DFT results

Formula & Space group & Case & experiment & Theory & Remark & Result \\
\hline
tetragonal Mn2FeCo intermetallic & I4/mmm, tetragonal & - & - & DFT (PBEsol) & doubtful: the cells may be in different spin or electronic states, so their differences needn't come from the stated change & cell parameter a 3.446 Å; c-axis lattice parameter 6.883 Å \\
L12 PtNi3 & Pm-3m & Ga substituting for Ni, 1 in 24 & - & r2SCAN meta-GGA & - & cell parameter a 3.632 Å; ⟨dNN⟩ (dopant site, 12-fold coordination) 2.592 Å; relative change in volume per atom 0.735 % \\
tetragonal Y2Ge2O7 & P43212, tetragonal & - & a = 6.804, c = 12.376 Å (diffraction) & HSE06 hybrid DFT & - & cell parameter a 6.810 Å; c-axis lattice parameter 12.40 Å; calculated density 5.024 g/cc; average nearest-neighbor distance ⟨dNN⟩ 1.834 Å; mean separation ⟨d⟩ between germanium and its 4 closest neighbors 1.754 Å \\
rhombohedral Y3Pd2Al7 intermetallic & R-3m, rhombohedral & substitutional In impurity at the Pd site, 1 out of 8 & - & r2SCAN meta-GGA & - & cell parameter a 5.506 Å; c-axis lattice parameter 26.05 Å; ⟨dNN⟩ (dopant site, 6-fold coordination) 2.757 Å; relative change in volume per atom 0.968 % \\
monoclinic AlGa4P2Sb3 & Cm, monoclinic & substitutional N impurity at the P site (next to 1 Al and 3 Ga), 1 out of 6 & - & r2SCAN meta-GGA & - & cell parameter a 7.133 Å; b-axis lattice constant 4.119 Å; c-axis lattice parameter 16.95 Å; ⟨dNN⟩ (dopant site, 4-fold coordination) 2.116 Å; relative change in volume per atom -3.081 % \\
hexagonal Sc3Zr3MnSb2 (scandium zirconium manganese antimonide) & P-62m, hexagonal & - & - & r2SCAN meta-GGA & - & cell parameter a 7.672 Å; c-axis lattice parameter 3.986 Å \\
ScAl2N3 & P3m1 & - & - & DFT (PBEsol) & - & cell parameter a 3.235 Å; c-axis lattice parameter 15.42 Å \\
RuIr2Si2 & P-3m1 & Au substituting for Ir, 1 in 12 & - & r2SCAN meta-GGA & - & cell parameter a 3.972 Å; c-axis lattice parameter 5.158 Å; ⟨dNN⟩ (dopant site, 11-fold coordination) 2.726 Å; relative change in volume per atom 0.761 % \\
orthorhombic Sc3CoCu2 intermetallic & Cmmm, orthorhombic & - & - & r2SCAN meta-GGA & - & cell parameter a 4.552 Å; b-axis lattice constant 13.63 Å; c-axis lattice parameter 3.190 Å \\
cubic NbO (niobium oxide) & Pm-3m, cubic & substitutional P impurity at the O site, doped with 4.17% phosphorus & - & r2SCAN meta-GGA & - & cell parameter a 4.246 Å; ⟨dNN⟩ (dopant site, 4-fold coordination) 2.308 Å; relative change in volume per atom 1.990 % \\
C15 Ir2U & - & substitutional Y impurity at the U site, 1 out of 8 & - & DFT (PBEsol) & - & cell parameter a 7.440 Å; ⟨dNN⟩ (dopant site, 16-fold coordination) 3.145 Å; relative change in volume per atom 0.387 % \\
tetragonal TiTaCo2Al4 intermetallic & P4mm, tetragonal & substitutional Zn impurity at the Al site (next to 4 Co and 4 Ti), doped with 12.5% zinc & - & r2SCAN meta-GGA & - & cell parameter a 3.833 Å; c-axis lattice parameter 7.798 Å; ⟨dNN⟩ (dopant site, 8-fold coordination) 2.620 Å; relative change in volume per atom -0.439 % \\
orthorhombic ZnCdSeTe & I212121, orthorhombic & substitutional Bi impurity at the Se site (site 2 of 2), 1 out of 8 & - & r2SCAN meta-GGA & - & cell parameter a 6.083 Å; b-axis lattice constant 6.067 Å; c-axis lattice parameter 25.18 Å; ⟨dNN⟩ (dopant site, 4-fold coordination) 2.762 Å; relative change in volume per atom 1.597 % \\
tetragonal U2RuGa8 intermetallic & P4/mmm, tetragonal & substitutional In impurity at the Ga site (site 2 of 3), doped with 12.5% indium & - & DFT (PBEsol) & not the ground state & cell parameter a 4.337 Å; c-axis lattice parameter 10.80 Å; ⟨dNN⟩ (dopant site, 12-fold coordination) 3.024 Å; relative change in volume per atom 3.475 % \\
tetragonal La2Pd3InSi4 (lanthanum palladium indium silicide) & P-4m2, tetragonal & substitutional Ag impurity at the Pd site (5-fold site), 1 out of 12 & - & r2SCAN meta-GGA & - & cell parameter a 4.299 Å; c-axis lattice parameter 10.44 Å; ⟨dNN⟩ (dopant site, 5-fold coordination) 2.554 Å; relative change in volume per atom 0.668 % \\
monoclinic Pd3Ag2Al intermetallic & C2/m, monoclinic & substitutional Pb impurity at the Al site, 1 out of 6 & - & r2SCAN meta-GGA & - & cell parameter a 4.232 Å; b-axis lattice constant 12.69 Å; c-axis lattice parameter 7.025 Å; ⟨dNN⟩ (dopant site, 12-fold coordination) 2.851 Å; relative change in volume per atom 2.011 % \\